First-principles data

Calculations on Mg3Zn2O5 in Immm with PBEsol (remark: without LO-TO splitting) yield a highest optical phonon frequency at Γ of 582 cm⁻¹.

With PET-MAD-S 1.6 (machine-learned potential), we obtain for In6AlAs6P in R3m an elastic constant C44 of 23.13 GPa, a Hill-averaged Poisson ratio of 0.302, a Vickers hardness predicted by an empirical model of 4.056 GPa, a longitudinal acoustic velocity (polycrystalline average) of 4.261 km s⁻¹, a shear sound speed (polycrystalline) of 2.268 km s⁻¹ and a Debye temperature from elastic constants of 250.9 K.

Calculations on Ba2SnGe in Amm2 with r²SCAN yield an atomic volume of 36.6 Å^3/atom.

Calculations on ordered MgAs0.5P3.5 in P1 (-2% biaxial strain in the (001) plane) with LDA yield a total energy per atom referenced to zero strain of 5.713 meV/atom and an average in-plane stress (tensile positive) of -2.414 GPa.

With r²SCAN, we obtain for AlPdO2 in P6_3/mmc a phonon contribution to the basal-plane electrical resistivity at 300 K of 2.733 micro-ohm cm, a phonon-limited electrical resistivity ρ_c at 300 K of 58.59 micro-ohm cm, an EPC constant λ of 0.065 and an electronic MFP λ_e (T = 300 K) of 59.68 nm.

Calculations on ordered Ba0.5Ca0.5HgAl in P-3m1 with HSE06 yield a D(E) averaged from about 0.2 eV below to about 0.2 eV above E_F of 0.312 states/eV per atom, a shear modulus (VRH average) of 32.15 GPa, a polycrystalline Young's modulus (Hill) of 77.41 GPa, an elastic constant C11 of 112.1 GPa, an elastic constant C12 of 21.53 GPa and an elastic constant C13 of 19.46 GPa.

With HSE06, we obtain for Ag2PtCuAl2 in C2 a wavenumber of the lowest-lying optical phonon at the Brillouin zone centre (negative if imaginary) of 26.56 cm⁻¹.

With LDA, we obtain for ordered Ta0.5Nb0.5C in Pmmn a formation energy from the elements of -0.68 eV per atom.

Calculations on YLa3O in Pm-3m (at 0.5 GPa) with HSE06 yield a theoretical E_g of 0.00 eV.

With HSE06, we obtain for InSc2N3 in I4/mmm (+2.25% biaxial strain in the (001) plane, other dimensions held) a theoretical lowest direct bandgap of 1.697 eV.

With r²SCAN, we obtain for Ga2InAs3 in C2/m a calculated density of 5.316 g/cm^3, a mean nearest-neighbour distance of 2.484 Å, an a-axis lattice constant of 13.84 Å, a cell parameter along the b axis of 4.100 Å, a cell parameter along the c axis of 11.72 Å and a β angle of the conventional unit cell of 115.9 degrees.

As measured, In0.2Al0.8N (alloy, P63mc) has a band gap of 4.44 eV (film, in the basal plane, 300 K, spectroscopic ellipsometry). Calculations on ordered In0.2Al0.8N in R-3m (at 8 GPa) with HSE06 yield a theoretical E_g of 4.49 eV.